Simulation summary

Compound; Space group; System; Functional; Result; experiment
ordered W0.5Mo0.5Si2(010) surface; Cmmm, #65; 3.9 Å thick film; GGA-PBEsol; E_surf 2.6 J/m^2; -
2H-VS2; -; ultrathin sheet, 2-layer stack; PBE+D3(BJ); cleavage energy 0.6 J/m^2; -
ordered GeTe0.75Se0.25; R3m, #160; -; optB88-vdW; "VRH shear modulus G 22.58 GPa; isotropic Young's modulus in the Voigt–Reuss–Hill (VRH) scheme 56.02 GPa; c11 84.86 GPa; c12 21.26 GPa; c13 23.85 GPa; c33 38.34 GPa"; -
LiNbSO; Pmm2; -; GGA-PBE; density of states within about 0.4 eV of the Fermi energy 0.355 states/eV per atom; -
Sc3YAl2N6; C2; Cd substituting for Al (6-fold site), 1 in 6; GGA-PBE; "lattice parameter along the a axis 5.444 Å; unit-cell parameter b 9.715 Å; lattice parameter c 5.468 Å; avg. dopant–NN distance (6 neighbors) 2.384 Å; relative variation of the volume per atom 1.644 %"; -
Sn2SiGe3(010) surface; Cm, #8; d_slab = 6.4 Å, hydrogen termination; GGA-PBE; "distance between the slab's top and bottom atomic planes, not counting H 4.240 Å; minimum interatomic distance excluding H atoms 2.415 Å"; -
Al2ScInO6; P21/c, #14; -; MACE-MPA-0 (machine-learned potential); heat of formation -2.7 eV/atom; -
GaAl5Se3S3; -; ultrathin sheet; LDA; calculated energy band gap 1.9 eV; -
TaTe4(100) surface; P4/mcc, #124; 13.3 Å thick film; GGA-PBE; WF 4.8 eV; -
O3-RhNaO2; -; (0001) biaxial strain, ε∥ = -3%; HSE06@PBE; "calculated width of the largest electronic gap close to EF 3.208 eV; calculated energy separation between the highest filled and lowest empty states 3.208 eV"; unstrained RhNaO2 (R-3m): band gap = 1.8 eV (298 K, UV-vis diffuse reflectance)
Hf5C2N3; C2/m, #12; -; GGA-PBE; "lattice parameter along the a axis 10.75 Å; unit-cell parameter b 3.241 Å; lattice parameter c 7.938 Å"; -
orthorhombic GeS; -; ultrathin sheet, 1-layer slab; rev-vdW-DF2; EA 3.6 eV; GeS (Pnma): electron affinity = 4.11 eV (photoemission ionisation energy minus band gap)
GeSb2S4; R3m, #160; chlorine at the sulfur position (ClS) (site 2 of 4), with 25% chlorine; rev-vdW-DF2; "lattice parameter along the a axis 3.705 Å; lattice parameter c 41.97 Å; avg. dopant–NN distance (3 neighbors) 2.847 Å; relative variation of the volume per atom 2.372 %"; -
half-Heusler TiPtGe; F-43m; (110) surface, 10.5 Å film; HSE; calculated energy band gap 0.4 eV; -
SnPtS2Se2; P2/m; sheet, 1 layer; r²SCAN+D3(BJ); directional harmonic mean hole mass ⟨1/mh*⟩⁻¹ 0.518 m0; -
Al4Sr(100) surface; I4/mmm, #139; 8.8 Å thick film; GGA-PBEsol; WF 3.8 eV; Al4Sr (body-centred tetragonal, I4/mmm): work function = 3.05 eV (film, (001) face, UPS secondary electron cutoff)
Mo2Ti; P21/m, #11; -; GGA-PBEsol; average volume per atom 15 A^3/atom; -
TaNbN; Cm; -; GGA-PBE; density of states within about 0.4 eV of the Fermi energy 0.398 states/eV per atom; -
CoNiSi4; P4/mmm; Ag substituting for Ni, 1 in 4; GGA-PBE; "lattice parameter along the a axis 3.854 Å; lattice parameter c 5.472 Å; avg. dopant–NN distance (8 neighbors) 2.509 Å; relative variation of the volume per atom 4.289 %"; -
Co8NbTa2Ti; P3m1, #156; aluminum at the cobalt position (AlCo) (site 1 of 4), with 12.5% aluminum; GGA-PBEsol; "density of states within about 0.4 eV of the Fermi energy 1.308 states/eV per atom; spin polarisation near the Fermi level -5.04 %; total magnetization of the cell 1.079 μ_B; largest on-site spin moment 0.521 μ_B"; -
Sb2S3; R-3m, #166; ultrathin sheet, 1-layer slab; r²SCAN+rVV10; valence band maximum below the vacuum level 6.0 eV; -
beta-Ge3N4(0001) surface; P63/m, #176; 4.7 Å thick film; GGA-PBE; "average nearest-neighbour interatomic distance 1.804 Å; film thickness (nucleus to nucleus) 3.848 Å; closest atom–atom distance 1.746 Å"; -
CoMoTa2(110) surface; Fm-3m, #225; 6.6 Å thick film; GGA-PBE; "density of states within about 0.2 eV of the Fermi energy 0.980 states/eV per atom; spin polarisation near the Fermi level -1.75 %; largest on-site spin moment 0.976 μ_B"; -
BiSbTe3; R3m, #160; ultrathin sheet, 1-layer slab; PET-MAD-S 1.6+D3(BJ) (machine-learned potential); cleavage energy 0.3 J/m^2; -